First-principles data

When Ti3NbAl2C2 (P3m1) is calculated with r²SCAN, the enthalpy of formation is -0.76 eV per atom.
We ran r²SCAN on FeMnNiO₄ (Imma) and found that its enthalpy of formation is -1.72 eV per atom.
When GdPt3 (Pm-3m) is calculated with r²SCAN, the enthalpy of formation is -1.00 eV per atom.
When NbTi₂Ge₂ (P4/mbm) is calculated with r²SCAN, the enthalpy of formation is -0.68 eV per atom.
When magnesium orthotellurate (Mg₃TeO₆) (R-3) is calculated with r2SCAN+rVV10, the enthalpy of formation is -2.42 eV per atom.
We ran r²SCAN on Ga₂Co₃Mn₃ (Pmmm) and found that its enthalpy of formation is -0.21 eV per atom.
We ran r2SCAN+rVV10 on SnCa₃Te₄ (Pm-3m) and found that its enthalpy of formation is -1.51 eV per atom.
We ran r²SCAN on ordered Hf₀.₁₂₅Zr₀.₈₇₅ (P-6m2) and found that its enthalpy of formation is 0.01 eV per atom.
When Sc3HfN4 (Pm-3m) is calculated with r²SCAN, the enthalpy of formation is -2.18 eV per atom.
When Pd₁₂Sc₃Pa (Im-3m) is calculated with r²SCAN, the enthalpy of formation is -0.92 eV per atom.
When orthorhombic yttrium indate is calculated with r²SCAN, the enthalpy of formation is -2.82 eV per atom.
We ran r²SCAN on β-Pd₃Mg (Pm-3m) and found that its enthalpy of formation is -0.46 eV per atom.
When weberite-type TaLa₃O₇ is calculated with r2SCANh, the enthalpy of formation is -3.67 eV per atom.
When hafnium mononitride (HfN) (P6₃/mmc) is calculated with r²SCAN, the enthalpy of formation is -1.90 eV per atom. Experimentally, HfN (cubic, Fm-3m) has a formation enthalpy of -88.24 kcal/mol.
When yttrium dodecaboride (YB₁₂) (Fm-3m) is calculated with r²SCAN, the enthalpy of formation is -0.27 eV per atom.
We ran r2SCANh on Zn2Al2S5 (P21) and found that its enthalpy of formation is -1.18 eV per atom.
We ran r²SCAN on Fe₄ScSi₂ (Pnnm) (non-spin-polarized) and found that its enthalpy of formation is -0.13 eV per atom.
When Ba2SnIrO6 (Fm-3m) is calculated with r²SCAN, the enthalpy of formation is -2.07 eV per atom.
We ran r2SCAN+U on Mg2Ni3O5 (Immm) and found that its enthalpy of formation is -1.96 eV per atom.
We ran r²SCAN on akimotoite (magnesium metasilicate) and found that its enthalpy of formation is -2.96 eV per atom. When it is measured, the formation enthalpy is -1486.6 kJ/mol (ilmenite, 298 K).
We ran PBEsol on ScY₂Te₄ (C2/m) and found that its enthalpy of formation is -1.37 eV per atom.
When Sn3Te2Se (Pnma) is calculated with r2SCAN+rVV10, the enthalpy of formation is -0.33 eV per atom.
When In₂Hg₂Te (R-3m) is calculated with r2SCAN+rVV10, the enthalpy of formation is -0.17 eV per atom.
We ran r2SCAN+rVV10 on aluminium selenide (Al₂Se₃) (Cc) and found that its enthalpy of formation is -0.99 eV per atom. As measured, Al2Se3 (Cc) has a formation enthalpy of -566.8 kJ/mol (powder, 298 K, tabulated standard enthalpy of formation).
When SnP2S6 (R3) is calculated with vdW-DF-cx, the enthalpy of formation is -0.30 eV per atom.
We ran r2SCAN+rVV10 on BaGe₂P₂ (P4₂mc) and found that its enthalpy of formation is -0.64 eV per atom.
We ran r²SCAN on Pa₃Te (Pm-3m) and found that its enthalpy of formation is -0.41 eV per atom.
When Y5Al2O2 (Imma) is calculated with PBEsol, the enthalpy of formation is -1.47 eV per atom.
We ran r²SCAN on B20 cobalt monosilicide and found that its enthalpy of formation is -0.47 eV per atom. Experiment gives it a formation enthalpy of -24 kcal/mol (FeSi type).
When tetragonal moly disilicide is calculated with r2SCAN+rVV10, the enthalpy of formation is -0.50 eV per atom. Measurements on MoSi2 (I4/mmm) find a formation enthalpy of -31.48 kcal/mol (298 K).
When Pd₄YLa (Cmcm) is calculated with r²SCAN, the enthalpy of formation is -0.86 eV per atom.
We ran r²SCAN on cadmium(II) selenide (CdSe) (P3₂21) and found that its enthalpy of formation is -0.68 eV per atom. In the lab, CdSe (α, P63mc) shows a formation enthalpy of -146.2 kJ/mol (298.15 K, vapour pressure).